Computed values

rVV10 gives HfWSSe3 (P3m1) an average volume per atom of 22.7 Å³ per atom.
rVV10 gives F (C2/m) (at p = 1.5 GPa) an average volume per atom of 12.4 Å³ per atom.
HISS gives ZrNb2W3 (P4/mmm) an average volume per atom of 17.3 Å³ per atom.
PBEsol predicts that BaScAgSe3 (Cmcm) has an average volume per atom of 24.4 Å³ per atom.
PBEsol gives Ba3SrAg4P2As2 (Cm) an average volume per atom of 25.2 Å³ per atom.
r2SCAN+D3(BJ)-ATM+SOC gives Ag3Zn2Al (Cmmm) an average volume per atom of 15.5 Å³ per atom.
r²SCAN gives AgCo4Sn (F-43m) (remark: doubtful) an average volume per atom of 13.7 Å³ per atom.
r²SCAN gives Fe3CoNi (Cmcm) an average volume per atom of 11.4 Å³ per atom.
r²SCAN predicts that BaPbBO3Br (P3) (+1.2% biaxial strain parallel to (0001)) has an average volume per atom of 23.4 Å³ per atom.
MACE-MPA-0 (machine-learned potential) predicts that MgY3S (Pm-3m) has an average volume per atom of 28.3 Å³ per atom.
PBEsol+U predicts that Ge2N2O (I4/mmm) has an average volume per atom of 13.6 Å³ per atom. Measurements on Ge2N2O (Cmc21) find a volume of 13.68 Å³/atom (diffraction).
PBEsol gives zinc-blende MgTe an average volume per atom of 33.3 Å³ per atom. Experimentally, MgTe (P63mc) has a volume of 33.00 Å³/atom (diffraction).